InNbO₄ [P2/c] by r²SCAN -> mean atomic volume 12.1 A^3/atom [observed: volume = 11.96 Å³/atom (diffraction)]
Ag₂CdSnSeS₃ [Cm] by r²SCAN+rVV10 -> bulk modulus B_0 57 GPa
K₃Zn₂O₄ [C2/c] by r²SCAN -> mean atomic volume 16.1 A^3/atom
NdThCo₄ [Pmmm] by r²SCAN -> shear modulus G 32 GPa, modulus of elasticity 87 GPa